TiCaO₂S [P4/mmm] by AM05 => calculated VBM–CBM gap 0.8 eV
WMoSe2Te2 [P-6m2] by DFT-LDA => calculated E_g^dir 0.756 eV
BiSbS₃, 2D sheet, with the lattice vectors of BiSbSe₃ by DFT (PBE) (remark: doubtful) => CBM depth below vacuum 5.7 eV
Ga₂PAs [Pmc2₁] by MACE-MPA-0 (machine-learned potential) => mean atomic volume 22 A^3/atom
TiSiC₂ [P3m1], (0001) biaxial strain, ε = +1.5% by r2SCAN meta-GGA => directionally averaged hole effective mass (harmonic mean) 0.660 mₑ, strain energy E_s 5.847 meV/atom, average in-plane stress (tensile positive) 5.716 GPa
VGeSi [F222], +1.6% biaxial strain in the (010) plane by DFT (PBE) => unit cell dimension a 4.760 Å, b 8.198 Å, c 8.682 Å, D_calc 5.947 g/cc, mean distance to the closest neighbouring atom 2.562 Å, shortest Ge–X distance (X in the first shell) 2.555 Å
B2 ZnAu by DFT (PBE) => average DOS within approximately ±0.2 eV of the Fermi level 0.245 states/eV per atom, average Fermi velocity 14.52 10⁵ m/s, isotropic shear modulus μ (Hill approximation) 18.24 GPa, E_Hill 52.01 GPa, single-crystal elastic constant C11 121.2 GPa, single-crystal elastic constant C12 114.5 GPa; vs measured: C11 147.4 GPa (single crystal, experiment), C12 133.9 GPa (single crystal, experiment)
AlInAs₂ [P3m1], under uniaxial strain of +3.6% in the [0001] direction by DFT (PBEsol) => mean atomic volume 26 A^3/atom
Mo₂ZrHfSi₂ [Pmc2₁] by r2SCAN meta-GGA => ΔE_f -0.8 eV atom⁻¹
In₃AlN₄ [Cm], (010) biaxial strain, ε = -0.75% by PET-OMAD-S+D3(BJ) (machine-learned potential) => mean atomic volume 14 A^3/atom
In₄GaAs₂Bi₃ [I-4m2], with the lattice vectors of In₄GaAs₂Sb₃ by r2SCAN meta-GGA (remark: doubtful) => average DOS within approximately ±0.2 eV of the Fermi level 0.051 states/eV per atom
InZrBaSi₂ [Cmmm] by PET-OMat-S (machine-learned potential) (remark: without LO-TO splitting) => highest optical phonon frequency at Γ 422 cm^-1
kappa-aluminum(III) oxide, (010) biaxial strain, ε = +2.4% by SCAN => calculated E_g^dir 5.567 eV; vs measured: unstrained Al2O3 (R-3c): band gap 8.8 eV
Ni₂Pd₃Co [Amm2], (001) biaxial strain, ε = +3% by MACE-MPA-0 (machine-learned potential) => strain energy E_s 17.37 meV/atom, average in-plane stress (tensile positive) 6.648 GPa
MgCd3Zn2O6 [P3m1], +2.25% shear strain between [11-20] and [1-100] by DFT (PBE) => strain energy E_s 0.620 meV/atom, shear stress 0.611 GPa
MoWNb₂ [Pmm2], (001) biaxial strain, ε = +1% by DFT (PBE) => unit cell dimension a 3.260 Å, b 4.612 Å, c 9.074 Å, D_calc 11.33 g/cc, mean distance to the closest neighbouring atom 2.768 Å, shortest Nb–X distance (X in the first shell) 2.777 Å
SnCdF4 [R-3m] by HSE06@PBE => calculated E_g^dir 4.574 eV
SnHfSe₄ [P2/m] by PBE+D3(BJ) => average DOS within approximately ±0.2 eV of the Fermi level 0.224 states/eV per atom
Ga5AlAs6 [Cm] by DFT-LDA (remark: doubtful: it includes the strain energy of another functional's geometry) => ΔE_f -0.4 eV atom⁻¹
PdNi [R-3m], +2% biaxial strain in the (0001) plane by MACE-MPA-0 (machine-learned potential) => mean atomic volume 14 A^3/atom
w-BN [P63mc] by r²SCANh => calculated E_g^dir 9.711 eV; vs measured: BN (hexagonal (layered), P63/mmc): smallest direct gap 6.42 eV (film, 300 K, photocurrent excitation spectroscopy)
NiHfGe₅ [P4/mmm] by MACE-MPA-0 (machine-learned potential) => mean atomic volume 18 A^3/atom
3C-SiC [F-43m], +1% biaxial strain in the (001) plane by GFN1-xTB (tight binding) => strain energy E_s 2.431 meV/atom, average in-plane stress (tensile positive) 3.415 GPa
NbTaN₂ [Pc] by DFT (PBEsol) => mean atomic volume 11 A^3/atom
Sc₂Ca₂CAs₂ [P-6m2] by LDA (VWN) => calculated VBM–CBM gap 0.0 eV
CrVO4-type PVO₄ [Cmcm], ferromagnetic (001) planes stacked antiferromagnetically by r2SCAN meta-GGA => maximum site-projected spin moment 1.855 μ_B, energy difference E − E_FM (reference initialized as FM) -28.45 meV per V atom; vs measured: PVO4 (Cmcm): ordered moment 0.8 μB (for V, 2 K, neutron powder diffraction)
Co₂CdO₃ [P3m1], at p = 16 GPa by DFT (PBEsol) => mean atomic volume 11 A^3/atom
TiO₂ (titanium(IV) oxide) [P6₂22] by AM05 => mean atomic volume 20 A^3/atom; vs measured: TiO2 (P42/mnm): volume 10.40 Å³/atom (diffraction)
ZrSnS3Se [P3m1], at 1.5 GPa by PBE0 => calculated VBM–CBM gap 1.7 eV
zinc-blende AlAs [F-43m], +1.2% uniaxial strain along [001] by SCAN => m_e* 0.32 mₑ; vs measured: unstrained AlAs (zincblende, F-43m): electron mass 0.35 m_e (300 K)
InAl₃ [I4/mmm], (001) biaxial strain, ε = -1% by DFT-LDA (remark: doubtful: the k-mesh, or the interpolation on it, may be too coarse) => mean atomic volume 18 A^3/atom
HfCuSrO₄ [I4mm] by PET-OMat-S (machine-learned potential) => mean atomic volume 13 A^3/atom